With HSE06, we obtain for the aluminum indium gallium arsenide Al₂InGa₂As₅ (Cm) ((010) biaxial strain, ε = +1.2%) a V/N of 24 Å^3/atom.
Calculations on CoIr₃Pt₈ intermetallic (C2/m) with AM05 yield a net magnetic moment μ of 0.3 μB/atom.
With MACE-MPA-0 (machine-learned potential), we obtain for the indium gallium aluminum arsenide InGaAlAs₃ (C222₁) a bulk modulus B of 62 GPa.
Calculations on AgPt₂Zn intermetallic (I-4m2) with MS2 yield a calculated energy band gap of 0.0 eV.
Calculations on Cd9Li (P4/mmm) with r²SCAN (remark: without LO-TO splitting) yield a maximum zone-center phonon frequency (no LO-TO splitting) of 297 1/cm.
Calculations on V₂Co intermetallic (I4/mcm) with MS-B86bl yield a density of states N(E) averaged over approximately E_F ± 0.2 eV of 1.112 states/eV per atom.
Calculations on RuSn₂ intermetallic (I4/mcm) ((110) biaxial strain, ε = -1%) with BEEF-vdW yield a V/N of 20 Å^3/atom. In the lab, unstrained RuSn2 (I4/mcm) shows a volume of 19.37 Å³/atom (diffraction).
With r²SCAN, we obtain for BaGeAs₂O₈ (C2/m) ((001) biaxial strain, ε = -2%) an energy difference ΔE with respect to the unstrained lattice of 7.073 meV per atom and an average in-plane stress (σ_xx + σ_yy)/2 (tensile > 0) of -4.152 GPa.
With GFN1-xTB (tight binding), we obtain for SiN2 (Pa-3) (-1.2% biaxial strain in the (001) plane) a V/N of 8 Å^3/atom.
With HSE06, we obtain for SrInGa intermetallic (P3m1) (remark: doubtful: it relaxed to a cell whose proportions differ from the given one's by over 8%) an E_f of -0.5 eV atom⁻¹.
Calculations on HfZrGe₂O₈ (Cm) (at 20 gigapascals) with r²SCAN yield a longest O–neighbour distance in the first coordination sphere of 2.138 angstrom and a volume strain ε_V of -8.463 %.
Calculations on AuIrO2 (P63/mmc) with GGA-PBEsol yield an isotropic shear modulus μ (Hill approximation) of 45.10 GPa, a Young's modulus (Voigt–Reuss–Hill average) of 125.8 GPa, a single-crystal elastic constant C11 of 265.0 GPa, a single-crystal elastic constant C12 of 139.5 GPa and a single-crystal elastic constant C13 of 171.0 GPa.
With r²SCAN+D4, we obtain for CsNaPH (P3m1) (at 2 GPa) (remark: without LO-TO splitting) a maximum zone-center phonon frequency (no LO-TO splitting) of 2259 1/cm.
With GGA-PBEsol, we obtain for Al₄P₂AsSb (R3m) ((0001) biaxial strain, ε = +3%) (remark: without LO-TO splitting) a maximum zone-center phonon frequency (no LO-TO splitting) of 422 1/cm.
Calculations on the palladium iridium silicide PdIr₇Si₄ (I-42m) with mBEEF yield a density of states N(E) averaged over approximately E_F ± 0.4 eV of 0.651 states/eV per atom.
With GGA-PBEsol, we obtain for Ta₃Ir₂NiZnAl₂ (Amm2) a bulk modulus B of 224 GPa.